Computed values

Q: What does RPBE give for cubic CeRh3 in #221?
A: The magnetic moment is 0.00 μB per atom.

Task: estimate the r2SCAN+D3 result for tetragonal CeCu2Si2 in #139 (remark: in its own antiferromagnetic order).
Answer: magnetic moment 0.00 μB per atom

Q: What does BLYP give for C15 TaCo2 in Fd-3m?
A: The magnetic moment is 0.21 μB per atom.

Q: What does HSE06 give for orthorhombic NaMnF3 (sodium manganese trifluoride) in #62 (remark: in its own antiferromagnetic order)?
A: The magnetic moment is 0.00 μB per atom.

Q: What does r2SCAN+D3 give for FeGe(OH)6 in P1 (remark: D3 may have made this false)?
A: The magnetic moment is 0.14 μB per atom.

Task: estimate the vdW-DF3-opt2 result for YbAs in Fm-3m.
Answer: magnetic moment 0.00 μB per atom

Q: What does rev-vdW-DF2 give for CeTe3 in Cmcm (remark: in its own antiferromagnetic order)?
A: The magnetic moment is 0.00 μB per atom.

Task: estimate the LDA result for Cu12Sb4S13 in I-43m.
Answer: magnetic moment 0.00 μB per atom

Task: estimate the PBE0 result for orthorhombic CeNiC2 in #38 (remark: in its own antiferromagnetic order).
Answer: magnetic moment 0.00 μB per atom

Task: estimate the r²SCAN result for CuSO4·5H2O in P-1.
Answer: magnetic moment 0.05 μB per atom

Q: What does LDA give for GdAs in Fm-3m?
A: The magnetic moment is 3.48 μB per atom.

Q: What does BEEF-vdW give for orthorhombic CeSi (cerium monosilicide) in #62?
A: The magnetic moment is 0.63 μB per atom.
As measured, it has a saturation moment per atom of 0.875 μB (orthorhombic FeB-type, single crystal).